Computed values

PBEsol predicts that Ga7AlP3As5 (Pm) has a lattice constant a of 6.831 Å, a b lattice parameter of 3.946 Å, a lattice parameter c of 13.08 Å, a crystal density of 4.700 g cm⁻³, a mean NN distance of 2.392 Å and a β angle of the conventional unit cell of 100.1 deg. PBE gives MnAs$_2$O$_6$ (P-31m) (-2.4% uniaxial strain parallel to [11-20]) a maximum site-projected spin moment of 4.518 μ_B, an E$_{strained}$ − E$_{unstrained}$ of 5.132 meV atom⁻¹ and a longitudinal stress in uniaxial tension (+) or compression (−) of -6.086 GPa. LDA gives SnGe$_3$Si$_2$N$_8$ (Pm) ((001) in-plane biaxial strain of +1.5%) a maximum first-shell bond length around silicon of 1.828 Å and an out-of-plane strain normal to (001) of -0.998 %. PBE+D3(BJ) gives Sn$_2$Cu$_3$Ag$_3$ (Pm) (remark: doubtful: it includes the strain energy of another functional's geometry) a heat of formation of 0.1 eV/atom. MACE-MPA-0 (machine-learned potential) gives PbMgCa$_2$Ge$_2$ (P-4m2) (ordered P-4m2 structure with 67% unlike-atom pairs) a total energy with respect to the P-4m2 configuration with 100% unlike-atom pairs of 59.68 meV atom⁻¹. r2SCAN gives Bi2Se (P-3m1) (+3% biaxial strain in the (10-10) plane) an average volume per atom of 33 Å^3/atom. PBEsol gives NbTa$_2$Ge$_6$ (C222) ((010) in-plane biaxial strain of +3%) an average volume per atom of 17 Å^3/atom. PBE gives A15 V$_3$Si (Pm-3n) ((111) in-plane biaxial strain of -3%) an average volume per atom of 13 Å^3/atom. In the lab, unstrained V3Si (Pm-3n) shows a volume of 13.30 Å³/atom (diffraction). PBE predicts that Sn$_3$HfO$_8$ (Pmmm) (shear strain of +2.25% between the [100] and [001] directions) (remark: doubtful: the differences between the cells may be largely numerical noise or rounding) has a hole conductivity effective mass (directional harmonic mean) of 1.605 m₀. PBEsol gives HgGeN$_2$ (P3m1) an average volume per atom of 14 Å^3/atom. PBE predicts that a freestanding sheet of TaS$_2$ (in-plane ε$_{xx}$ = ε$_{yy}$ = +1%) has a WF of 5.1 eV. PW91 predicts that Al$_3$PAs$_2$ (I-4m2) has a heat of formation of -0.6 eV/atom.